Calculated properties

CuAlCl4 (I-4), Zn substituting for Cu, 20% Zn by HSE06 hybrid DFT → calculated widest band gap in the vicinity of the Fermi level 1.743 eV, calculated HOMO-LUMO gap 1.457 eV, total spin magnetic moment of the cell 1 μB, maximum atom-resolved spin moment 0.475 μB; vs experimental value: undoped CuAlCl4 (P-42c): optical gap = 4.3 eV (powder, diffuse reflectance edge)
Rb2TeBr6 (I4/m), Se substituting for Br (1-fold site), 1 in 24 by HSE06 hybrid DFT → calculated widest band gap in the vicinity of the Fermi level 1.796 eV, calculated HOMO-LUMO gap 0.680 eV, total spin magnetic moment of the cell 1 μB, maximum atom-resolved spin moment 0.231 μB; vs experimental value: undoped Rb2TeBr6 (Fm-3m): optical gap = 2.07 eV (powder, UV-visible absorption edge)
wurtzite cadmium(II) selenide (#186), cadmium-site titanium, 25% Ti by DD-RSH-CAM (remark: doubtful) → calculated widest band gap in the vicinity of the Fermi level 1.268 eV, calculated HOMO-LUMO gap 1.268 eV; vs experimental value: undoped CdSe (wurtzite, P63mc): band gap = 1.73 eV (at Γ)
InAl₅As₆ (#115) by DFT (PBEsol) → calculated widest band gap in the vicinity of the Fermi level 1.254 eV, calculated HOMO-LUMO gap 1.254 eV
platinum dinitride (#205), platinum-site nickel, 1 in 16 by r2SCAN meta-GGA → calculated widest band gap in the vicinity of the Fermi level 0.597 eV, calculated HOMO-LUMO gap 0.597 eV
chalcopyrite ZnSiAs2 (I-42d) by CAM-B3LYP → calculated widest band gap in the vicinity of the Fermi level 4.400 eV, calculated HOMO-LUMO gap 4.400 eV; vs experimental value: band gap = 1.74 eV (experimental pseudodirect gap quoted from Landolt-Börnstein)
BeAl₂SiN₄ (#121), aluminum-site lead, 1 in 16 by DD-r²SCANH → calculated widest band gap in the vicinity of the Fermi level 3.075 eV, calculated HOMO-LUMO gap 2.109 eV, total spin magnetic moment of the cell 1 μB, maximum atom-resolved spin moment 0.174 μB
SrZnC₂N₄ (#11), nitrogen-site selenium (site 2 of 3), 1 in 16 by Hartree-Fock → calculated widest band gap in the vicinity of the Fermi level 9.364 eV, calculated HOMO-LUMO gap 9.364 eV